First-principles data

Crystal & Space group & Case & Functional & Remark & Result & experimental value \\
\hline
InCu$_7$O$_4$ & P2/m, monoclinic & +3% biaxial strain in the (100) plane, other dimensions held & PBE & - & effective mass of electrons 0.23 mₑ & - \\
Cu$_7$Al$_2$Ga$_2$ & P-6m2, hexagonal & +1% uniaxial strain along [1-100] & PBE & - & average transverse strain -0.269 % & - \\
rhombohedral barium titanate & R3m, rhombohedral & +2% uniaxial strain along [0001] & rigid-ion Morse (force field) & doubtful & atomic volume 13.0 Å3/atom & unstrained BaTiO3 (R3m): volume = 12.84 Å³/atom (diffraction) \\
Ni$_9$Al$_3$C & P4/mmm, tetragonal & +2.4% biaxial strain in the (001) plane & PBE & - & atomic volume 11.3 Å3/atom & - \\
In2ScAlO4 & P-3m1 & - & PBE+U & doubtful & VRH shear modulus G 63.22 GPa; Young's modulus E in the Hill approximation 162.3 GPa; elastic stiffness c11 219.9 GPa; elastic stiffness c12 85.78 GPa; elastic stiffness c13 44.18 GPa; elastic stiffness c33 347.8 GPa & - \\
ilmenite sodium niobate & - & - & PBE & - & lattice parameter along the a axis 5.384 Å; c-axis lattice parameter 15.88 Å; theoretical density 4.096 g/cm3; avg. NN distance r$_{NN}$ 1.997 Å; distance from oxygen to the closest atom in its first coordination shell 1.899 Å; d$_{max}$ from O to its first coordination shell 1.899 Å & a = 5.343, c = 15.649 Å (time-of-flight powder neutron diffraction); NaNbO3 (orthorhombic, Pbcm): density = 4.55 g/cm³ \\
TaNbTe$_8$ & P422, tetragonal & - & PET-OMat-S (machine-learned potential) & - & atomic volume 30.0 Å3/atom & - \\
Cd$_3$B$_2$Si$_3$C$_2$ & P-6m2, hexagonal & - & PBE & doubtful & c-axis lattice parameter 13.82 Å & - \\
α-bismuth ferrite & - & -0.5% biaxial strain in the (0001) plane & PBE & - & lattice parameter along the a axis 5.590 Å; c-axis lattice parameter 14.06 Å; theoretical density 8.187 g/cm3; avg. NN distance r$_{NN}$ 2.024 Å; distance from iron to the closest atom in its first coordination shell 1.951 Å; d$_{max}$ from Fe to its first coordination shell 2.160 Å & unstrained BiFeO3 (R3c): a = 5.582, c = 13.875 Å (ceramic, phase in multiphase sample milled 5 h and sintered at 850 °C, XRD Rietveld refinement), density = 8.37 g/cm³ \\
B$_2$NP & Cmm2, orthorhombic & at 1 GPa & GFN1-xTB (tight binding) & - & calculated band-gap energy 0.76 eV & - \\
ReMnAl2Sn2 & P-4m2 & - & PET-OMat-S (machine-learned potential) & - & atomic volume 18.4 Å3/atom & - \\
silver indium molybdate & I-4, tetragonal & at 10 GPa & PBE & - & volume change -8.664 % & - \\
MgZn$_5$S$_6$ & Cm, monoclinic & at 8 GPa & PBE0@PBE & - & calculated band-gap energy 4.55 eV & - \\
TiMoN$_2$ & P-3m1, trigonal & +2% uniaxial strain along [1-100] & PBE & - & average transverse strain -0.436 % & - \\
Ba2Pd4PAs3 & P4mm & - & PBE & doubtful & density of states within about 0.2 eV of the Fermi energy 0.407 states/eV per atom & - \\
CoPtPdNi & Cmmm, orthorhombic & - & PET-OMat-S (machine-learned potential) & - & VRH shear modulus G 69.66 GPa; Young's modulus E in the Hill approximation 185.1 GPa & - \\